Calculated properties

| formula | symmetry | system | lab value | theory | remark | result |
|---|---|---|---|---|---|---|
| Ru₂NbZrSi₂ | Pm | under 4 GPa | - | r2SCAN meta-GGA | - | volume per atom 15.0 A^3/atom |
| Ga₃InAl₂N₃Sb₃ | P31m | - | - | MACE-MPA-0 (machine-learned potential) | - | ΔHf -0.19 eV/atom |
| polar orthorhombic hafnium oxide | Pca2₁ | - | HfO2 (P21/c): highest zone-centre phonon 773 cm⁻¹ (Raman scattering) | DFT (PBEsol) | without LO-TO splitting | highest Γ-point phonon frequency 726 cm^-1 |
| PtZrP₂Cl₂ | Pm | +1% [100] uniaxial strain | - | rev-vdW-DF2 | doubtful: the gap is so narrow that the bands may be crossed or inverted | computed energy gap 0.13 eV |
| niobium disulfide (NbS₂) | - | 2D sheet, biaxially strained in plane by +1.5% | - | DFT (PBE) | - | lowest optical-branch frequency at the BZ center (negative for an imaginary mode) 194.9 cm^-1 |
| Ga₂SeS | P6̄m2 | - | - | DFT-LDA | - | Voigt–Reuss–Hill shear modulus 20.66 GPa; E_Hill 51.80 GPa; stiffness matrix element C11 112.5 GPa; stiffness matrix element C12 31.19 GPa; stiffness matrix element C13 12.72 GPa |
| Al₅GaP₆ | P3m1 | - | - | GFN1-xTB (tight binding) | - | volume per atom 21.6 A^3/atom |
| Al₈AsP₃Sb₄ | R3m | under 1.5 GPa | - | PBE0@PBE | - | computed direct band gap 1.670 eV |
| Al₂Cu₅Ni | R3̄m | ε_biax = -1% in the (112̄0) plane | - | EAM (force field) | - | E_strain 1.720 meV per atom; average in-plane normal stress (+ tensile, − compressive) -2.153 GPa |
| GaInN₂ | P3m1 | under 2 GPa | - | DFT (PBE) | - | lowest optical-branch frequency at the BZ center (negative for an imaginary mode) 104.5 cm^-1 |
| hcp palladium | P6₃/mmc | - | - | DFT (PBE) | - | stiffness matrix element C13 119.7 GPa; stiffness matrix element C33 248.7 GPa; stiffness matrix element C44 26.96 GPa |
| In2GeSiO7 | Cm | +0.75% uniaxial strain along [100] | - | DFT (PBEsol) | - | maximum first-shell bond length around oxygen 1.759 Å; mean strain normal to the load axis -0.241 % |
| LiNaH₂S₂ | Pccm | - | - | RPBE+U | - | computed energy gap 3.67 eV |
| ilmenite-type lithium tantalate | - | - | LiTaO3 (R3c): volume 10.56 Å³/atom (diffraction) | SevenNet-0+D3(BJ) (machine-learned potential) | - | volume per atom 11.1 A^3/atom |
| SrCaRu2O6 | I-42m | - | - | optB88-vdW | - | magnetic moment 0.36 μ_B/atom |
| GaAlP₂O₈ | C2 | - | - | r2SCAN meta-GGA | - | ΔHf -2.58 eV/atom |
| mercurous tungstate (Hg₂WO₄) | - | 2D sheet | - | r2SCAN meta-GGA | - | ionisation energy 6.58 eV |
| ZnSiN2 | R3m | -1.6% biaxial strain in the (0001) plane | - | PET-OMAD-S (machine-learned potential) | - | volume per atom 10.2 A^3/atom |
| MoAl₆O₁₂ | R3̄ | - | - | r2SCAN meta-GGA | - | volume per atom 9.0 A^3/atom |
| PtRu₃ | Pmm2 | +1.6% [010] uniaxial strain | - | DFT (PBE) | - | computed energy gap 0.00 eV |
| La₃GeI₅ | P1̄ | - | - | PET-OMAD-S (machine-learned potential) | - | bulk modulus B0 14 GPa |
| RhPt | R-3m | - | - | PET-MAD-S 1.6 (machine-learned potential) | - | volume per atom 14.6 A^3/atom |
| titanium dioxide (TiO₂) | P6₂22 | - | TiO2 (anatase, I41/amd): smallest direct gap 3.5 eV | GW (G0W0@PBE) | - | computed direct band gap 5.687 eV |
| marcasite-type ruthenium diantimonide | - | - | - | DFT (PBE) | without LO-TO splitting | highest Γ-point phonon frequency 234 cm^-1 |